Calculated properties

[SCAN] Pt2ZrS3Te3 (space group P3m1): D(E) averaged from about 0.2 eV below to about 0.2 eV above EF = 0.360 states/eV per atom
[r2SCAN+D3(BJ)] C4Se6 (space group P21/c): median energy of optical transitions = 4.407 eV
[GGA-PBEsol] Zn₄Sn₂S₃Se₃ (space group Cm, #8): atomic volume = 26.6 Å3/atom
[GGA-PBEsol] VRe (space group Imma, #74): D(E) averaged from about 0.2 eV below to about 0.2 eV above EF = 0.541 states/eV per atom, average Fermi velocity = 5.703 10⁵ m/s, shear modulus (VRH average) = 150.3 GPa, VRH Young's modulus = 387.1 GPa, isotropic Poisson ratio (VRH) = 0.287, polycrystalline longitudinal sound velocity = 5.903 km/s
[LDA] NbSbTe (space group P4/nmm, #129): theoretical band gap = 0.00 eV
[SCAN] WRuIr2O8 (space group Cmm2), +3% uniaxial strain along [100], other dimensions held: theoretical band gap = 0.00 eV
[LDA] CuSi (space group P6₃/mmc, #194) (remark: doubtful): D(E) averaged from about 0.2 eV below to about 0.2 eV above EF = 0.374 states/eV per atom
[PBEsol+SOC] SnReMoS₆ (space group P3m1, #156): theoretical band gap = 0.00 eV
[HSE06+D3(BJ)] C₁₀H₁₂N₂Se₄ (space group P1̄, #2): electron effective mass m* = 1.72 m0
[r²SCAN] K₂UO₄ (space group I4/mmm, #139), +1% biaxial strain in the (100) plane: atomic volume = 18.1 Å3/atom; vs lab value: unstrained K2UO4 (I4/mmm): volume = 17.62 Å³/atom (diffraction)
[MACE-MPA-0 (machine-learned potential)] Cu3BiTe4 (space group P-43m): atomic volume = 29.5 Å3/atom
[optB88-vdW] S (space group Cmme, #67): theoretical band gap = 0.72 eV; vs lab value: S (native sulfur, Fddd): band gap = 2.6 eV (approximate)